Calculated properties

Si5C4Ge (R3m) | DFT (LDA) | formation enthalpy: 0.0 eV/atom
Ba2SrRu3O9 (P4/mmm) | DFT-PBEsol | formation enthalpy: -1.9 eV/atom
β-Si3N4 | RPBE (remark: doubtful: it includes the strain energy of another functional's geometry) | formation enthalpy: -0.8 eV/atom; vs measured: formation enthalpy -1.226 eV/atom (powder, 298.15 K, fluorine combustion calorimetry)
Fe2CoPt (R3m) | DFT-PBE | formation enthalpy: 0.0 eV/atom
BiGaO3 (R3c) | MACE-MPA-0 (machine-learned potential) | formation enthalpy: -1.7 eV/atom
InGaS2 (Pm) | PBE+D3(BJ) | formation enthalpy: -0.6 eV/atom
SrMn2O3 (Cmmm) | DFT-PBE (remark: doubtful: it includes the strain energy of another functional's geometry) | formation enthalpy: -1.9 eV/atom
Zn4Te3O (Cm) | DFT-PBEsol | formation enthalpy: -0.5 eV/atom